With LDA, we obtain for BaMg2Ag2 in No. 139 (remark: doubtful: it includes the strain energy of another functional's geometry) a formation energy of -0.2 eV atom⁻¹.

Calculations on TaZrC2 in Pmmn with LDA yield a formation energy of -0.9 eV atom⁻¹.

With rVV10, we obtain for ordered Ag2Te0.5Se0.5 in No. 99 a formation energy of 0.0 eV atom⁻¹.

Calculations on C4BiSbO6 in No. 8 with r2SCAN+D3(BJ) yield a formation energy of -0.9 eV atom⁻¹.

With r²SCAN, we obtain for Mg6NiPtPd4 in No. 139 a formation energy of -0.7 eV atom⁻¹.

Calculations on TiZr5N6 in P4/mmm with LDA yield a formation energy of -2.2 eV atom⁻¹.

With r²SCAN, we obtain for PtGe in No. 198 a formation energy of -0.3 eV atom⁻¹. As measured, PtGe (Pnma) has a formation enthalpy of -91 kJ/mol (by direct synthesis calorimetry).

Calculations on Zr3Se5Te in P3m1 with rVV10 yield a formation energy of -1.2 eV atom⁻¹.